Calculated properties

CsCl-type cobalt monosilicide was studied in WC, where its net magnetization equals 0.23 μ_B/atom.
K2MgCoF6 in P4/mmm was studied in DFT-r2SCAN, where its net magnetization equals 0.00 μ_B/atom.
Within r2SCAN+D3(BJ)-ATM, La2TiGaO6 in P4/mmm (pressure: 10 GPa) is found to have a net magnetization of 0.07 μ_B/atom.
Within DFT (LDA), CoZnO3 in R-3 is found to have a net magnetization of 0.20 μ_B/atom.
A 2D sheet of rhenium ditelluride (with the lattice vectors of WTe2) was studied in DFT-PBE, where its net magnetization equals 0.29 μ_B/atom.
Cr2OSe in P-4m2 (AFM, alternating (110) planes) was studied in DFT-PBE, where its net magnetization equals 0.00 μ_B/atom.
Within DFT (LDA), WVS3Se in P3m1 (+3% uniaxial strain along [11-20]) is found to have a net magnetization of 0.09 μ_B/atom.
Within LAK, FePb2TaO6 in Fm-3m (-3% uniaxial strain along [001]) (remark: not the ground state) is found to have a net magnetization of 0.50 μ_B/atom.
Within PBE+U, pyrochlore Sc2Mn2O7 is found to have a net magnetization of 0.55 μ_B/atom.
Ni in Fm-3m was studied in DFT (LDA), where its net magnetization equals 0.56 μ_B/atom. Measurements on it find a saturation moment per atom of 0.606 μB (extrapolated to 0 K).
Within DFT-r2SCAN, MnFe2Pt4Ni5 in P4mm is found to have a net magnetization of 1.29 μ_B/atom.
MnFe2Ir4Ni5 in Pmmm was studied in DFT-PBEsol, where its net magnetization equals 0.94 μ_B/atom.
Li8MgMn3Ir4 in P-42m was studied in DFT-PBE, where its net magnetization equals 0.21 μ_B/atom.
Within WC, MnCoPt3Ni3 in P-4m2 ((001) biaxial strain, ε = -0.75%) is found to have a net magnetization of 0.04 μ_B/atom.
Cu3V2FeO6 in C2/m was studied in DFT-r2SCAN, where its net magnetization equals 0.00 μ_B/atom.
Within DFT-r2SCAN, CeAgSb2 in P4/nmm is found to have a net magnetization of 0.18 μ_B/atom. As measured, it has a saturation moment per atom of 0.1 μB (tetragonal ZrCuSi2 type, single crystal, 2 K, SQUID magnetometry).